{"compound": "Cu2HfP2", "space_group": "P-3m1", "method": "r2SCAN", "formation energy [eV per atom]": -0.71}
{"compound": "In3SbS2", "space_group": "Immm", "system": "at 0.5 GPa", "method": "HSE06", "theoretical band gap [eV]": 0.00}
{"compound": "GaAlN2", "space_group": "P4/nmm", "system": "under 2 GPa pressure", "method": "r2SCAN", "theoretical band gap [eV]": 2.71}
{"compound": "SnGeSeTe", "space_group": "P21/m", "method": "r2SCAN+rVV10", "electron effective mass [electron masses]": 0.22}
{"compound": "WSi2C3", "space_group": "P3m1", "method": "TM", "formation energy [eV per atom]": 0.09}
{"compound": "GeSiS4", "space_group": "I-4", "method": "PET-MAD-S 1.6 (machine-learned potential)", "bulk modulus [GPa]": 27}
{"compound": "Sb2Se2BrCl", "space_group": "Pm", "method": "rev-vdW-DF2", "volume [Å³ per atom]": 29.0}
{"compound": "MgCu2Ga", "space_group": "P4/mmm", "method": "AM05", "density of states within about 0.2 eV of the Fermi level [states/eV per atom]": 0.268, "mean Fermi velocity [10⁵ m/s]": 10.78}
{"compound": "NiPdZn2As2", "space_group": "P-4m2", "method": "HSE12s", "theoretical band gap [eV]": 0.00}
{"compound": "LaBiGa2O6", "space_group": "Imm2", "method": "r2SCAN", "static dielectric constant": 71.9}
{"compound": "15R-SiC", "space_group": "R3m", "system": "+0.8% uniaxial strain along [11-20]", "method": "PBEsol", "volume [Å³ per atom]": 10.4, "experiment": "unstrained SiC (P3m1): volume 10.35 Å³/atom (diffraction)"}
{"compound": "Ge4Si3C", "space_group": "Pm", "method": "LDA", "density of states within about 0.4 eV of the Fermi level [states/eV per atom]": 0.171}
{"compound": "InGa6As5Sb2", "space_group": "Imm2", "system": "under 4.5 GPa pressure", "method": "r2SCAN", "theoretical smallest direct gap [eV]": 0.523}
{"compound": "Al2Te3", "space_group": "R-3m", "method": "r2SCAN+rVV10", "density of states within about 0.2 eV of the Fermi level [states/eV per atom]": 0.192}
{"compound": "TaNi5Al4", "space_group": "P4/mmm", "method": "PBEsol", "density [g/cm³]": 7.971, "mean distance to the nearest neighbour [Å]": 2.487, "lattice constant a [Å]": 2.825, "lattice constant c [Å]": 15.21, "mean distance from the Ni site to its first shell of neighbours [Å]": 2.660}
{"compound": "Ba2ScSnO6", "space_group": "Fm-3m", "method": "HISS", "density of states within about 0.2 eV of the Fermi level [states/eV per atom]": 0.660}
{"compound": "Ga2FeAsS3", "space_group": "Cm", "system": "lattice parameters set to Ga2AlAsS3 values", "method": "MGGAC", "magnetic moment [μB per atom]": 0.71}
{"compound": "Cu3TaS3Te", "space_group": "R3m", "system": "shear strain of +2.25% between the [0001] and [1-100] directions", "method": "DD-RSH-CAM", "theoretical smallest direct gap [eV]": 3.559}
{"compound": "KNa2H2F", "space_group": "Amm2", "method": "HSE06", "theoretical band gap [eV]": 4.68}
{"compound": "Ga4GeSb2Te", "space_group": "I-42m", "method": "HISS+SOC", "elastic constant C44 [GPa]": 47.43, "Poisson's ratio (Hill average)": 0.230, "longitudinal speed of sound in a polycrystal [km/s]": 4.441, "transverse speed of sound in a polycrystal [km/s]": 2.629, "elastic Debye temperature [K]": 288.0}
{"compound": "AgAuSn", "space_group": "R-3m", "method": "WC", "density of states within about 0.2 eV of the Fermi level [states/eV per atom]": 0.314}
{"compound": "InGa4AlNSb5", "space_group": "Cm", "method": "PET-OMat-S (machine-learned potential)", "remark": "without LO-TO splitting", "highest zone-center phonon [cm⁻¹]": 500}
{"compound": "GeSi5", "space_group": "Imm2", "method": "TASK", "theoretical band gap [eV]": 1.01}
{"compound": "InGa2PSb2", "space_group": "Cm", "method": "PET-MAD-S 1.6 (machine-learned potential)", "elastic Debye temperature [K]": 259.8}